DFT results

Compound	Space group	Functional	Remark	Volume [Å³ per atom]	experiment
Ag2Al2TeSe3	C2	r²SCAN	-	26.1	-
Ti2S3Te	P3m1	r²SCAN+D3(BJ)	-	21.0	-
tetragonal FeSrN	P4/nmm	r²SCAN	-	17.3	-
monoclinic Ga2MnS2O2	C2	LDA	not the ground state	16.2	-
WP2	C2/m	r²SCAN	-	14.7	volume = 14.60 Å³/atom (diffraction)
Cd6ZnSe7	R3m	HSE06	-	28.1	-
Ag2CdGeTe4	I-42m	PBEsol	-	31.2	-
rhombohedral CaSrTe2	R3m	PET-MAD-S 1.6+D3(BJ) (machine-learned potential)	-	34.5	-